DFT results

Crystal, Space group, System, Theory, Remark, Result, expt.
CuZn2AlTe4, I-42m, -, r2SCAN+rVV10, -, atomic volume 27.6 Å³/atom, -
PbBi2O4, P21, -, optB86b-vdW, -, E_exf 20.5 meV Å⁻², -
CrCoB8, P21212, -, r2SCAN meta-GGA, -, shear modulus μ 202 GPa; Young's modulus (Y) 480 GPa, -
B1 niobium(IV) carbide, -, -, r2SCAN meta-GGA, -, magnetic moment per atom 0.00 μB/atom, -
Ir9Si5, P-3m1, slab: large, r2SCAN meta-GGA, −1.05 eV and −1.19 eV on other faces, E_ads of NH3 (r2SCAN) -1.26 eV, -
Cd13In2Se16, I-42m, -, HSE06 hybrid DFT, -, calculated Eg 1.41 eV, -
Co2Ni8Ge, C2/m, (112) surface, r2SCAN meta-GGA, "on (112), nearest to Co and Ni", "E_ads(dissociated CH4, adjacent fragments, r2SCAN) -0.24 eV", -
Er6PdCl10, P-1, -, r2SCAN+rVV10, 4f moments left out, magnetic moment per atom 0.00 μB/atom, -
SrMn15S16, R-3m, -, HSE06 hybrid DFT, -, density ρ 4.06 g/cm^3; energy above the lowest-energy combination of other phases 66 meV atom⁻¹, -
AuAlTe2, I-42d, -, HSE06 with spin-orbit coupling, -, offset of the lowest direct bandgap above the fundamental bandgap (HSE06 hybrid functional with spin–orbit interaction) 0.00 eV; SOC-induced band gap narrowing (HSE06) 0.17 eV, -
Ag23PbTcSb7O32, C2, -, r2SCAN meta-GGA, the magnetic order is undecided, highest magnetic moment on any atom 1.63 μB; volume magnetization μ0M 0.04 T; magnetic energy difference ΔE = E_other − EFM (lowest-energy other order) -8 meV per magnetic atom, -
ThAg35(10-11) surface, P-6m2, -, r2SCAN meta-GGA, -, surface formation energy 0.98 J/m2, -
Co3NiSi8, P4/mmm, -, r2SCAN meta-GGA, -, density ρ 5.10 g/cm^3; energy above the lowest-energy combination of other phases 194 meV atom⁻¹; cohesive energy 4.91 eV per atom; DOS(EF) 0.30 per eV per atom, -
yttrium orthoscandate(112) surface, Pnma, against: GaAs, r2SCAN meta-GGA, -, ionization energy (IE) calculated with a semilocal XC functional 6.71 eV; semilocal EA 1.66 eV, -
Al18AsN17, Fmm2, V_{N}[0] center, r2SCAN meta-GGA, -, M_tot(with vacancy) − M_tot(pristine) 1 μB, -
Ti3MnSb2, P4/nmm, -, r2SCAN meta-GGA, -, shear modulus μ 38 GPa; Young's modulus (Y) 100 GPa, -
BiSbO3, Pnma, -, r2SCAN+D4, -, atomic volume 17.3 Å³/atom, -
Al2SiO5, C2/m, -, r2SCAN meta-GGA, -, atomic volume 9.1 Å³/atom, "Al2SiO5 (P-1): volume 9.17 Å³/atom (298 K, diffraction)"
Bi2NiO6, P42/mnm, -, r2SCAN+U, -, density ρ 8.38 g/cm^3; energy above the lowest-energy combination of other phases 13 meV atom⁻¹, -
Mn2Co11Pt7, P-1, -, r2SCAN meta-GGA, -, highest magnetic moment on any atom 3.77 μB; volume magnetization μ0M 1.42 T; Fermi-level spin polarization magnitude 52 %; magnetic energy difference ΔE = E_other − EFM (lowest-energy other order) 18 meV per magnetic atom, -
KZr2Se4, Cmcm, -, r2SCAN+rVV10, -, density ρ 5.14 g/cm^3; energy above the lowest-energy combination of other phases 78 meV atom⁻¹; cohesive energy 4.94 eV per atom; DOS(EF) 0.33 per eV per atom, -
Ti2NbCl3, C2/m, (001) surface, r2SCAN+D4, -, E_vac − EF 4.13 eV, -
Zr3SbO8(20-1) surface, P1, -, r2SCAN meta-GGA, may be polar, surface formation energy 1.10 J/m2, -
CsTa8Si2Te8, P422, -, r2SCAN meta-GGA, -, Wulff shape flatness 1, -
Lu15Co16Ni17, F-43m, -, r2SCAN meta-GGA, -, ΔEf -0.31 eV per atom, -
Zr3O, R-3c, -, r2SCAN meta-GGA, -, shear modulus μ 65 GPa; Young's modulus (Y) 168 GPa, -
La10Os7Ir3Si10, Pmm2, -, r2SCAN meta-GGA, -, particle elongation (Gibbs–Wulff construction) 1.01; Wulff shape flatness 2.98; Wulff area fraction of the main facet family 59 %; surface energy weighted by Wulff facet area fractions 0.84 J/m2; formation energy of a 5 nm nanoparticle -0.629 eV per atom; sphericity of the Wulff shape 0.74, -
Hf2SnSiO8, I-42m, -, r2SCAN meta-GGA, -, calculated minimum vertical gap between the valence and conduction bands 3.60 eV, -
Ni3Zn(221) surface, Pm-3m, -, r2SCAN meta-GGA, -, E_vac − EF 4.60 eV, -
CsHf6N8, P-3m1, -, r2SCAN+rVV10, -, magnetic moment per atom 0.00 μB/atom, -
Sn6SiO8, P63mc, -, "r2SCAN, without spin-orbit coupling, over all directions", -, electron effective mass m* 0.48 mₑ, -
Fe4SiSb2, I4/mcm, -, r2SCAN meta-GGA, -, shear modulus μ 49 GPa; Young's modulus (Y) 125 GPa, -